DFT results

When a hafnium-for-strontium substitution (HfSr) in monoclinic intermetallic SrCa5 (space group C2/m, #12) (1 in 6) is calculated with DFT-PBE, the a is 6.778 Å, the unit-cell parameter b is 11.82 Å, the lattice constant c is 6.783 Å, the average nearest-neighbor distance at the 12-coordinate dopant site is 3.733 Å and the relative change in volume per atom is -3.071 %.

When β-SbO2 (0 0 1) (space group C2/c, #15) (6.5 Å film) is calculated with PBE+D3(BJ) (remark: doubtful: it includes the strain energy of another functional's geometry), the surface energy is 1.64 J m⁻².

When a neutral Ag vacancy in CaAg (space group Cmcm) (24-atom cell, Ca-rich) is calculated with MACE-MPA-0 (machine-learned potential), the defect formation enthalpy ΔHf is 0.15 eV.

When an iron-for-palladium substitution (FePd) (site 1 of 2) in orthorhombic intermetallic Pd3Li3Al2 (space group Pmm2, #25) (1 in 12) is calculated with DFT-PBE, the ΔE_sub is 1.38 eV.

We ran DFT (LDA) on tetragonal intermetallic Ti2AgIn (1 1 0) (space group P4mm, #99) (7.0 Å film) and found that its electronic DOS in a window of about ±0.2 eV centered on the Fermi energy is 1.450 states/eV per atom.

We ran DFT-PBE on monoclinic LiSbSe2 (0 1 0) (space group Cm, #8) (5.6 Å film) and found that its ionization potential is 4.80 eV.

We ran WC on TaVH (space group Cm) (remark: doubtful: it includes the strain energy of another functional's geometry) and found that its formation energy is -0.22 eV per atom.

When a 2D form of monoclinic TiSnS2Se2 (space group Pm, #6) (1 layer) is calculated with PBE+D3(BJ) (remark: doubtful), the vacuum work function is 5.90 eV.

We ran DFT-PBE on L12 PdAu3 (remark: doubtful) and found that its enthalpy of mixing ΔH_mix with respect to pure Fm-3m palladium and Fm-3m gold is -66.29 meV per atom.

We ran r²SCAN+D3(BJ) on monoclinic WMoS2Se2 (space group Cm, #8) and found that its average electron effective mass is 0.57 m_e.

When orthorhombic Li4Ag4S3O (space group Imm2, #44) is calculated with SevenNet-0 (machine-learned potential), the Voigt–Reuss–Hill shear modulus is 8.32 GPa, the Young's modulus (Voigt–Reuss–Hill average) is 23.16 GPa, the maximum zone-centre phonon frequency ω_max of the modelled cell is 483.2 cm⁻¹, the Poisson's ratio (Voigt–Reuss–Hill average) is 0.392, the longitudinal sound velocity vl (polycrystalline) is 3.498 km/s and the aggregate shear-wave velocity VS is 1.474 km/s.

As measured, Sr3PbO (Pm-3m) has a volume of 27.32 Å³/atom (diffraction). We ran PBE+D3(BJ) on cubic antiperovskite Sr3PbO and found that its V/N is 27.3 Å³ per atom.